DFT results

Crystal	Symmetry	System	Method	Remark	Average volume per atom [A^3/atom]	measured
GeSi3	P3m1	uniaxially strained by -1.6% along [0001]	MACE-MPA-0 (machine-learned potential)	-	21.0	-
BaCaSb4O12	P-31m	-	GGA-PBE	-	15.7	-
K2Fe2V4O13	C2/m	-	PBE+U	-	12.9	-
rock-salt KBr	Fm-3m	-	GGA-PBEsol	-	35.2	volume = 35.69 Å³/atom (diffraction)
cubic Mg2Sn	-	pressure: 1.5 GPa	PBE+D3(BJ)	-	24.4	Mg2Sn (Fm-3m) at ambient pressure: volume = 25.73 Å³/atom (diffraction)
CdZn3Se4	Pm	-	GGA-PBEsol	-	23.7	-
Rh5B4	P6_3/mmc	under biaxial strain of -1.2% in the (10-10) plane	GGA-PBEsol	-	10.5	unstrained Rh5B4 (P63/mmc): volume = 10.72 Å³/atom (diffraction)
Ga3AlN4	Pm	under biaxial strain of +1% in the (001) plane	PET-OMat-S (machine-learned potential)	-	11.6	-
Pb2HfTiO6	Pmm2	uniaxially strained by -2% along [010]	GGA-PBEsol	-	13.2	-
KBiHf2O6	I-42m	-	LDA+U	-	13.0	-
SnSSe	Cm	under biaxial strain of -1.6% in the (001) plane	PET-OMat-S+D3(BJ) (machine-learned potential)	-	23.8	-
LuOs3B2	P6/mmm	-	GGA-PBE	-	13.3	volume = 13.16 Å³/atom (diffraction)
BaVCrO4	Pmmn	-	PBE+U	-	14.2	-
CoNiO2	P2/m	under biaxial strain of +1.2% in the (001) plane	SevenNet-l3i5 (machine-learned potential)	doubtful: it relaxed to a cell whose proportions differ from the given one's by over 8%	9.8	-
HfZr2GeO8	I-4	-	MACE-MPA-0 (machine-learned potential)	-	11.3	-
Ag2AlInTe4	I-4	-1.6% biaxial strain in the (001) plane	GGA-PBE	-	32.6	-
TlBi	R-3m	-	DFT-LDA	-	29.2	-
Si2GeSn	Pm	under biaxial strain of +1.5% in the (010) plane	PET-MAD-S 1.6 (machine-learned potential)	-	24.7	-
Ga2TeSe	P3m1	under biaxial strain of -0.8% in the (0001) plane	PBE+D3(BJ)	-	26.9	-
InGaSe2	P4/ncc	-	rev-vdW-DF2	-	25.8	-
CuZr	Pm-3m	under biaxial strain of -1% in the (111) plane	EAM (force field)	-	16.5	-
NaMgAs	P4/nmm	-0.75% uniaxial strain along [001]	GGA-PBE	-	23.3	unstrained NaMgAs (P4/nmm): volume = 23.18 Å³/atom (diffraction)
BaSrTiSnO6	F-43m	-	rigid-ion Morse (force field)	-	13.1	-
HfGeTi2O8	P422	-	GGA-PBEsol	-	9.8	-